First-principles data

With revPBE, we obtain for β-PbF2 an incompressibility of 59 GPa. As measured, it has a bulk modulus of 63 GPa (at 296 K, from adiabatic elastic data). Calculations on stibnite (Sb2S3) with PBE yield an incompressibility of 16 GPa. When Sb2S3 (Pnma) is measured, the bulk modulus is 27.2 GPa (300 K, synchrotron powder XRD). Calculations on calcite (CaCO3) with r²SCANh yield an incompressibility of 84 GPa. Experiment gives it a bulk modulus of 67 GPa (powder, synchrotron X-ray diffraction to 1.75 GPa). With r²SCAN, we obtain for brucite Mg(OH)2 an incompressibility of 56 GPa. Measurements on it find a bulk modulus of 46 GPa (Brillouin scattering). With BEEF-vdW, we obtain for YAlO3 [Pnma] an incompressibility of 188 GPa. Experimentally, YAlO3 (Pnma) has a bulk modulus of 192 GPa (GdFeO3-type perovskite, isothermal, from high-pressure compression). Calculations on CeB6 [Pm-3m] with vdW-DF2 yield an incompressibility of 159 GPa. Experiment gives it a bulk modulus of 167 GPa (simple cubic hexaboride, powder, 15 K, synchrotron x-ray diffraction). Calculations on hcp Co [P6_3/mmc] with PBEsol yield an incompressibility of 247 GPa. As measured, it has a bulk modulus of 191.4 GPa (300 K). With revPBE+D3, we obtain for RbTi2(PO4)3 [R-3c] an incompressibility of 111 GPa. Experiment gives it a bulk modulus of 104 GPa (R-3c, single crystal, high-pressure single-crystal XRD). Calculations on YCrO4 [I41/amd] with RPBE yield an incompressibility of 111 GPa. In the lab, it shows a bulk modulus of 136 GPa (zircon, powder, 300 K, high-pressure XRD). With rVV10, we obtain for rock-salt RbF [Fm-3m] an incompressibility of 32 GPa. Measurements on it find a bulk modulus of 26.2 GPa. With MS2, we obtain for ZrSiS [P4/nmm] an incompressibility of 138 GPa. When it is measured, the bulk modulus is 141 GPa (tetragonal PbFCl-type, high-pressure synchrotron XRD). With LDA, we obtain for Bi2MnTe4 [R-3m] an incompressibility of 42 GPa. Calculations on B1 LiBr with PBEsol, Reuss's bound at 300 K, on the crystal relaxed again in that yield an incompressibility of 24 GPa. Measurements on LiBr (Fm-3m) find a bulk modulus of 23.8 GPa (NaCl structure, 298 K, adiabatic). Calculations on B1 SrTe with HSE06 yield an incompressibility of 34 GPa. In the lab, it shows a bulk modulus of 40 GPa (powder, high-pressure X-ray diffraction). With PBE, we obtain for B2 RuAl [Pm-3m] an incompressibility of 205 GPa. Measurements on it find a bulk modulus of 208 GPa (polycrystal, experimental column of Table 8). Calculations on skutterudite IrAs3 with LDA yield an incompressibility of 151 GPa. Experimentally, it has a bulk modulus of 150 GPa (skutterudite).